Computed values

At the DFT-HSE06 level, the Sr-Pt-Ni compound Sr₂PtNi₃ (#166) shows a formation enthalpy of -0.2 eV atom⁻¹.
At the DFT-PBEsol level, MgZn3O4 (R-3m) (at 8 GPa) shows a minimum optical phonon frequency ω_min at the Γ point (imaginary modes negative) of 107.8 cm^-1, a lattice thermal conductivity (κ_xx + κ_yy + κ_zz)/3 at room temperature of 9.010 W/m·K, a phonon thermal conductivity perpendicular to the c-axis at room temperature of 9.775 W/m·K, a lattice thermal conductivity in the c direction at room temperature of 7.479 W/m·K and a mean phonon thermal conductivity κ_ph at room temperature, excluding phonon-isotope scattering of 9.197 W/m·K.
According to DFT-PBEsol, CuAu-type InMg (remark: without LO-TO splitting) has a highest Γ-point phonon frequency of 200 cm^-1.
At the PET-OMat-S (machine-learned potential) level, the Nb-W-Mo compound NbWMo₃ (#63) shows a transverse acoustic velocity v_T in polycrystalline form of 3.044 km/s and a Debye temperature from elastic constants of 399.8 K.
At the DFT-r2SCAN level, Ag₂HgSiSeTe₃ (#8) shows a volume per atom of 30 Å³/atom.
At the r2SCAN-L level, CdMg₄S₂Se₃ (#160) shows a formation enthalpy of -1.3 eV atom⁻¹.
According to GW (G₀W₀@PBEsol), the La-Al compound LaAl (#221) has an electronic DOS in a window of about ±0.2 eV centered on the Fermi energy of 0.274 states/eV per atom and an average v_F of 5.629 10⁵ m/s.
At the DFT-r2SCAN level, K₂TlIn₃Br₆ (potassium thallium indium bromide) (#5) (remark: doubtful) shows an electron band mass of 0.47 m_0.
According to SevenNet-l3i5 (machine-learned potential), B3 BeSe (+2.4% (111) biaxial strain, out-of-plane dimension fixed) (remark: without LO-TO splitting) has a highest Γ-point phonon frequency of 450 cm^-1. Experimentally, BeSe (F-43m) has a highest zone-centre phonon of 501 cm⁻¹ (film, Raman scattering).
At the DFT-PBEsol level, Zn₂AgB (zinc silver boride) (#160) shows a bulk modulus B of 116 GPa.
At the DFT-PBEsol level, Li₂AgSbS₄ (#121) shows a calculated bandgap energy of 1.3 eV.
At the MACE-MPA-0 (machine-learned potential) level, the Co-Cu-Ga compound CoCuGa₂ (#119) (remark: without LO-TO splitting) shows a highest Γ-point phonon frequency of 209 cm^-1.